DFT results

crystal  symmetry  case  theory  remark  result  expt.
Rb2Cu2ZrS4  C2/m  -  r²SCAN  -  lattice parameter a 14.02 angstrom; b-axis lattice constant 3.834 angstrom; lattice constant c 7.738 angstrom; mass density 4.350 g/cm3; mean nearest-neighbour (NN) spacing 2.559 angstrom; conventional unit-cell parameter β 108.2 deg  -
Sb2SeTe2  P-1  -  rVV10  -  lattice parameter a 4.307 angstrom; b-axis lattice constant 11.27 angstrom; lattice constant c 11.38 angstrom  -
In5AgY  P4/mmm, #123  -  r²SCAN  -  lattice parameter a 4.813 angstrom; lattice constant c 7.423 angstrom  -
Si5C  P-4m2, #115  sulfur replacing carbon, 1 out of 8  r²SCAN  -  lattice parameter a 3.643 angstrom; lattice constant c 15.16 angstrom; mean dopant-site bond length (CN = 4) 2.389 angstrom; relative change in mean atomic volume 2.231 %  -
PtTiZr2Si4  Pm, #6  -  r²SCAN  -  lattice parameter a 5.246 angstrom; b-axis lattice constant 3.807 angstrom; lattice constant c 6.498 angstrom  -
A15 AlMo3  Pm-3n, #223  palladium replacing molybdenum, 1 out of 24  r²SCAN  -  lattice parameter a 4.948 angstrom; mean dopant-site bond length (CN = 14) 2.894 angstrom; relative change in mean atomic volume 0.140 %  -
MoHfS2Te2  P-6m2, #187  bismuth replacing tellurium, 12.5% Bi-doped  r²SCAN+rVV10  -  lattice parameter a 3.313 angstrom; lattice constant c 14.19 angstrom; mean dopant-site bond length (CN = 9) 3.258 angstrom; relative change in mean atomic volume 0.469 %  -
Sn2Ru  I4/mcm, #140  -  r²SCAN  -  lattice parameter a 6.379 angstrom; lattice constant c 5.772 angstrom  a = 6.389, c = 5.693 Å (diffraction)
VTiSc2O6  R3, #146  -  r²SCAN  not the ground state  lattice parameter a 5.208 angstrom; lattice constant c 14.01 angstrom  -
In2B2PAs3  P-4m2, #115  -  r²SCAN  -  lattice parameter a 3.736 angstrom; lattice constant c 11.32 angstrom; mass density 5.327 g/cm3; mean nearest-neighbour (NN) spacing 2.292 angstrom; average distance from As to its 2 nearest neighbors 2.180 angstrom  -
Mo6Nb2C3N5  P3m1, #156  tungsten replacing molybdenum (site 2 of 6), 16.7% W-doped  r²SCAN  -  lattice parameter a 2.899 angstrom; lattice constant c 22.93 angstrom; mean dopant-site bond length (CN = 6) 2.215 angstrom; relative change in mean atomic volume 0.088 %  -
Al2CuRu  Fm-3m, #225  -  r²SCAN  -  lattice parameter a 5.935 angstrom  -
ZnCd3S2Se2  Cmm2, #35  arsenic replacing selenium, 1 out of 8  r²SCAN  -  lattice parameter a 8.244 angstrom; b-axis lattice constant 8.350 angstrom; lattice constant c 5.909 angstrom; mean dopant-site bond length (CN = 4) 2.540 angstrom; relative change in mean atomic volume -0.102 %  -
NaLaNiWO6  P21/m  Ca substituting for Na, 1 in 4  r²SCAN  -  lattice parameter a 5.528 angstrom; b-axis lattice constant 5.504 angstrom; lattice constant c 7.830 angstrom; mean dopant-site bond length (CN = 7) 2.524 angstrom; relative change in mean atomic volume 0.605 %  -
SnCu2Au2Sb  I4mm, #107  -  r²SCAN  -  lattice parameter a 4.210 angstrom; lattice constant c 12.49 angstrom  -
CoLi2NaF6  R3, #146  -  PBEsol  -  lattice parameter a 5.151 angstrom; lattice constant c 14.11 angstrom  -
AlGa4Au3Ca2  C222, #21  indium replacing gallium (site 2 of 3), 1 out of 12  r²SCAN  -  lattice parameter a 5.899 angstrom; b-axis lattice constant 5.908 angstrom; lattice constant c 11.54 angstrom; mean dopant-site bond length (CN = 8) 2.865 angstrom; relative change in mean atomic volume 1.340 %  -
antifluorite Mg2Ge  -  rhodium replacing magnesium, 6.25% Rh-doped  r²SCAN  -  lattice parameter a 6.318 angstrom; mean dopant-site bond length (CN = 4) 2.629 angstrom; relative change in mean atomic volume -2.273 %  -
GaTaOCl4  -  bromine replacing chlorine in a sheet, 1 out of 16  HSE06  -  lattice parameter a 3.896 angstrom; b-axis lattice constant 7.245 angstrom; vertical distance between the top and bottom atoms 3.540 angstrom; mean nearest-neighbor distance dNN of the dopant site 2.599 angstrom; per-atom area change ΔA/A0 0.434 %  -
Au  Fm-3m  -  r²SCAN  -  lattice parameter a 4.126 angstrom  a = 4.079 Å (cubic, 300 K)
Bi2Si3O9  P63/m  Se substituting for Bi, 1 in 4  r²SCAN  -  lattice parameter a 6.833 angstrom; mean dopant-site bond length (CN = 3) 1.880 angstrom; relative change in mean atomic volume 0.540 %  -
TaW2Mo  F-43m  -  r²SCAN  -  lattice parameter a 6.380 angstrom  -
ordered Cd0.6Hg0.4Te  Imm2, #44  -  HSE06  -  lattice parameter a 4.648 angstrom; b-axis lattice constant 23.20 angstrom; lattice constant c 6.556 angstrom; mass density 6.466 g/cm3; mean nearest-neighbour (NN) spacing 2.841 angstrom; smallest interatomic separation 2.839 angstrom  -
TlBC4N4  C2/c  P substituting for C, 1 in 16  r²SCAN  -  lattice parameter a 9.954 angstrom; b-axis lattice constant 14.43 angstrom; lattice constant c 7.107 angstrom; mean nearest-neighbor distance dNN of the dopant site 1.521 angstrom; relative change in mean atomic volume 2.745 %  -